DFT results

cubic Na2O [Pn-3m, No. 224]
functional: DFT (LDA)
elastic constant C11: 30.58 GPa
elastic constant C12: 37.05 GPa
elastic constant C44: 14.20 GPa

TiInN2 [P4/mmm]
functional: RPBE
volume: 11.9 Å³/atom

trigonal TaNb2C3 [P-3m1, No. 164]
functional: PET-MAD-S 1.6 (machine-learned potential)
volume: 11.3 Å³/atom

rhombohedral NaH6TeO6F [R3, No. 146]
functional: DFT-PBE
volume: 9.7 Å³/atom

cubic SrHfO3 [Pm-3m], at 9 GPa
functional: SevenNet-0+D3(BJ) (machine-learned potential)
volume: 13.3 Å³/atom

tetragonal NaFeAs [P4/nmm, No. 129]
functional: PET-OMat-S (machine-learned potential)
remark: without LO-TO splitting
highest zone-center phonon: 276 cm-1
experimental value: highest zone-centre phonon = 281 cm⁻¹ (single crystal, polarised Raman scattering)

tetragonal HfSe2 [P4_2/nmc, No. 137]
functional: DFT-HSE06
calculated band gap: 0.84 eV
experimental value: HfSe2 (CdI2-type layered hexagonal, P-3m1): band gap = 1.22 eV (single crystal, 300 K, optical absorption)

trigonal HfTi2N3 [P-3m1, No. 164]
functional: PET-OMat-S (machine-learned potential)
formation energy: -1.77 eV/atom

orthorhombic ordered Zr0.5Ti0.5Ge [Amm2, No. 38]
functional: DFT-PBE
volume: 17.8 Å³/atom

γ-CuBr, +1% (001) biaxial strain
functional: rev-vdW-DF2
energy relative to the unstrained cell: 0.355 meV/atom
mean in-plane stress, positive in tension: 0.276 GPa

monoclinic ordered AlP0.25As0.5Sb0.25 [Pm, No. 6]
functional: GFN1-xTB (tight binding)
remark: without LO-TO splitting
highest zone-center phonon: 414 cm-1

GaAl3O6 [Cm]
functional: SevenNet-0 (machine-learned potential)
formation energy: -2.75 eV/atom

rhombohedral ordered LiCd0.5Zn0.5F3 [R3, No. 146], -0.5% (11-20) biaxial strain
functional: vdW-DF2
energy relative to the unstrained cell: 0.155 meV/atom
mean in-plane stress, positive in tension: -0.407 GPa

tetragonal Li4SrSe2I2 [P4/mmm, No. 123]
functional: GW (G0W0@PBE)
calculated band gap: 3.85 eV

RhAgCu [P3m1]
functional: DFT-r2SCAN
remark: doubtful: it includes the strain energy of another functional's geometry
formation energy: 0.14 eV/atom

monoclinic ordered Si2.5Ge0.5N4 [Pm, No. 6], -0.75% (001) biaxial strain
functional: GFN1-xTB (tight binding)
hole mass (harmonic mean over directions): 1.865 m_e
energy relative to the unstrained cell: 1.316 meV/atom
mean in-plane stress, positive in tension: -2.445 GPa